Pd4Ba2Sb2Te in P-3m1; r²SCAN; mean atomic volume 26.4 Å³/atom
Al2ScSe3Br2 in P-3m1; r²SCAN+D4; mean atomic volume 26.8 Å³/atom
octalithium plumbate in R-3; HSE06; mean atomic volume 9.1 Å³/atom [expt.: volume 9.24 Å³/atom (diffraction)]
lithium gallium oxide in P-4m2; r²SCAN+rVV10; mean atomic volume 10.5 Å³/atom [expt.: LiGaO2 (Pna21): volume 10.75 Å³/atom (diffraction)]
Yb3InN (ytterbium indium nitride) in Pm-3m; r²SCAN; mean atomic volume 22.1 Å³/atom
Li2SbAs in P212121, no spin; r²SCAN; mean atomic volume 20.7 Å³/atom
YHfSb in I4/mmm; r²SCAN; mean atomic volume 25.0 Å³/atom
Pb2NaSbTe4 in P2/m; r²SCAN+rVV10; mean atomic volume 32.1 Å³/atom
RbB2F7 in C2; r²SCAN; mean atomic volume 15.9 Å³/atom
tetragonal double perovskite AuAgCs2Cl6; r²SCAN+rVV10; mean atomic volume 28.4 Å³/atom [expt.: volume 29.98 Å³/atom (diffraction)]
LaAsO4 in I41/a; HSE06; mean atomic volume 13.3 Å³/atom
SrAlGeH in P3m1; r²SCAN+rVV10; mean atomic volume 19.2 Å³/atom